Computed values

Within DFT-r2SCAN, a two-dimensional crystal of ordered W₀.₅Mo₀.₅Se₂ [Pmma, No. 51] (1 layer thick) (remark: doubtful: it includes the strain energy of another functional's geometry) is found to have an enthalpy of formation of -0.66 eV per atom.
Within rVV10, TiMoS₂Se₂ [P3m1, No. 156] is found to have a unit-cell edge length a of 3.363 angstrom and a unit-cell parameter c of 12.57 angstrom.
Within PW91, A-type Sc₂O₃(0001) (film thickness 5.5 Å) (remark: doubtful: it includes the strain energy of another functional's geometry) is found to have an E_surf of 0.34 J/m².
Within PBEsol+D3, β-SrSi2 [I41/amd] (remark: doubtful: it includes the strain energy of another functional's geometry) is found to have an enthalpy of formation of -0.46 eV per atom. As measured, SrSi2 (I41/amd) has a formation enthalpy of -120.9 kJ/mol, or -0.4177 eV/atom (298 K, Knudsen effusion mass spectrometry and weight loss).
Within AM05, Mg₃Zn₃TeSe₅ [P31m, No. 157] is found to have a directionally averaged hole effective mass (harmonic mean) of 0.349 m_0 and a ΔH_mix relative to MgZnTe₂ (P3m1) and MgZnSe₂ (P3m1) of -10.38 meV atom⁻¹.
The (11-20) surface of SrZn2Sb2 [P-3m1] (9.0 Å film) was studied in DFT-PBEsol, where its mean nearest-neighbour (NN) spacing equals 2.769 angstrom, its film thickness measured between the outermost atomic centers equals 7.164 angstrom and its smallest interatomic separation equals 2.622 angstrom.
Within DFT-PBE, the V_Cl (q = 0) defect (next to 3 K and 3 Na) in K₂NaCl₃ [P3̄m1, No. 164] (-1.2% biaxial strain in the (0001) plane (cubic {111}), 24-atom supercell) is found to have a computed largest energy gap near the Fermi level of 3.910 eV and a computed E_LUMO − E_HOMO of 0.000 eV.
A two-dimensional crystal of MoSSe [Cm, No. 8] (1 layer thick) was studied in PBE+D3(BJ), where its enthalpy of formation equals -0.75 eV per atom.
TiVCo₂Si₂(100) [Pmn2₁, No. 31] (film thickness 5.4 Å) was studied in DFT-PBE, where its workfunction equals 4.68 eV.
tetragonal TlInSe₂ [I4/mcm, No. 140] was studied in PET-OMat-S (machine-learned potential), where its average volume per atom equals 29.9 A^3/atom. In the lab, TlInSe2 (I4/mcm) shows a volume of 27.77 Å³/atom (diffraction).
RuNiAl₃(100) [I4mm, No. 107] (film thickness 9.2 Å) was studied in DFT-PBE, where its N(E) within ~0.2 eV of EF equals 0.478 states/eV per atom.
Within DFT (LDA), MnP-type PtGe [Pnma, No. 62] is found to have an enthalpy of formation of -0.51 eV per atom. When PtGe (Pnma) is measured, the formation enthalpy is -90.79 kJ/mol, or -0.4705 eV/atom (direct synthesis calorimetry).
A two-dimensional crystal of Tl₂O was studied in HSE06@PBE, where its E_vac − E_VBM equals 5.32 eV.
Au₃AsS₃ [R3c, No. 161] was studied in HSE06@PBE, where its computed band gap Eg equals 1.92 eV.
Within r2SCAN+rVV10, the Sb_Te defect (site 2 of 4) in TaW₃Se₄Te₄ [P3m1, No. 156] (substitution level 1/12) is found to have a N(E) within ~0.4 eV of EF of 0.377 states/eV per atom.
MnP-type PtSi(010) (film thickness 9.1 Å) was studied in DFT-PBEsol, where its N(E) within ~0.4 eV of EF equals 0.378 states/eV per atom.